Simulation summary

Crystal & Symmetry & Case & Method & Remark & Result & observed \\
\hline
V2NiPd5 & I4/mmm & - & r²SCAN & doubtful & formation energy from the elements -0.22 eV/atom & - \\
ZnSe & - & pressure: 0.5 GPa & N12-SX & without LO-TO splitting & ω$_{max}$(Γ) 212 cm^-1 & ZnSe (zinc blende, F-43m) at ambient pressure: highest zone-centre phonon = 205 cm⁻¹ (powder, 300 K, Raman scattering) \\